formula; symmetry; case; measured; method; remark; result
zinc blende CdSe; No. 216; substitutional silver impurity at the cadmium site (AgCd), 1 in 16; -; GGA-PBE; -; substitution energy E_sub 1.68 eV
Hf8Zr4AlGa3; Fmm2; -; -; LDA; -; mean atomic volume 19.4 Å3/atom
indium gallium aluminum nitride (InGaAl2N4); No. 82; -; -; PBE0@PBE; -; computed minimum direct band gap 3.927 eV
SnGe2Si11C2; No. 8; -; -; GGA-PBEsol; -; "average distance from Ge to the nearest atom 2.221 Å; average distance from Sn to the nearest atom 2.482 Å"
Ba4ZrTiSn2O12; I4/mmm; -; -; GGA-PBE; doubtful; hole conductivity effective mass (directional harmonic mean) 1.218 m_e
MgCd2C3N6; C2/m; (010) surface, 5.2 Å film; -; r²SCAN; -; EA 2.52 eV
2H-CuInO2; -; neutral copper monovacancy (VCu), 32-atom cell, from the pure elements; -; MACE-MPA-0 (machine-learned potential); -; defect formation energy 0.68 eV
trigonal Te; -; (0001) slab, 7.9 Å film; Te (P3121): work function 4.95 eV; GGA-PBE; -; electron work function 4.91 eV
gallium selenide (GaSe); -; neutral selenium monovacancy (VSe) (site 2 of 3) in a sheet, 36-atom cell; -; HSE06@PBE; doubtful; ionisation energy 5.78 eV
beta-Ga2O3; C2/m; (100) surface, 11.9 Å film; -; CHGNet 0.3.0 (machine-learned potential); -; γ_surf 0.26 J/m²
Zn4S3Se; No. 8; (010) slab, 3.8 Å film; -; LDA; doubtful: it includes the strain energy of another functional's geometry; γ_surf 0.48 J/m²
TaNbAsP; No. 44; -; -; GGA-PBEsol; -; mean atomic volume 16.3 Å3/atom